According to r²SCAN+rVV10, PdSe (palladium selenide) (P4_2/mmc, No. 131) has a density of states N(E) averaged over approximately E_F ± 0.2 eV of 0.277 states/eV per atom and an avg. Fermi velocity v_F of 2.416 10⁵ m/s.
According to PET-MAD-S 1.6 (machine-learned potential), HfNbN2 (hafnium niobium nitride) (P-6m2, No. 187) has a single-crystal elastic constant C44 of 166.0 GPa, a Poisson's ratio ν_H in the Hill approximation of 0.196, a polycrystalline longitudinal sound velocity of 6.531 km s⁻¹, a shear sound speed (polycrystalline) of 4.014 km s⁻¹ and an elastic Debye temperature θ_D of 592.0 K.
At the PET-OMAD-S (machine-learned potential) level, tetragonal WSi2 (I4/mmm, No. 139) ([100] axis strained uniaxially by -2.25%) shows an average volume per atom of 13.2 Å^3/atom. In experiments on unstrained WSi2 (I4/mmm), the volume is 13.48 Å³/atom (diffraction).
According to GGA-PBE, Ru has an average volume per atom of 13.8 Å^3/atom. In experiments on it, the volume is 13.55 Å³/atom (diffraction).
At the LDA level, brookite (TiO2) shows an average volume per atom of 10.4 Å^3/atom. Measurements on it find a volume of 10.72 Å³/atom (diffraction).
At the rev-vdW-DF2 level, PbSe (Cmcm) shows a volumetric mass density of 8.272 g/cm^3, a nearest-neighbor distance averaged over all atoms of 2.841 Å, a lattice parameter a of 4.284 Å, a cell length b of 12.01 Å, a lattice parameter c of 4.468 Å and a closest interatomic contact involving lead of 2.841 Å. When PbSe (rock salt, Fm-3m) is measured, the density is 8.26 g/cm³.
According to PET-OMat-S (machine-learned potential), HfZrMo2Si2 (Pmc21) (+1.6% biaxial strain in the (001) plane) has an E_strained − E_unstrained of 8.204 meV atom⁻¹ and an average in-plane stress (σ_xx + σ_yy)/2 (tensile > 0) of 4.680 GPa.
At the r²SCAN level, ScSi2NbO8 (I-4m2) (-1.2% biaxial strain in the (110) plane) shows an electron effective mass of 1.93 mₑ.
According to PET-MAD-S 1.6 (machine-learned potential), AgBaGaF6 (silver barium gallium fluoride) (P312, No. 149) has a single-crystal elastic constant C44 of 24.89 GPa.
According to HSE06@PBE, high quartz (SiO2) ([1-100] axis strained uniaxially by -1.5%) has a theoretical smallest direct gap of 7.609 eV. In experiments on unstrained SiO2 (P42/mnm), the optical gap is 8.75 eV (single crystal, 290 K, optical absorption threshold).
According to GGA-PBEsol, the Al-Sn compound Al3Sn (C2/m, No. 12) has a lowest q = 0 optical phonon frequency ν_opt (minus sign if imaginary) of 16.39 1/cm.
According to SCAN, CrZrHfN3 (chromium zirconium hafnium nitride) (I4mm, No. 107) (lattice parameters set to CrTiHfN3 values) has a magnetic moment of 0.32 μB/atom.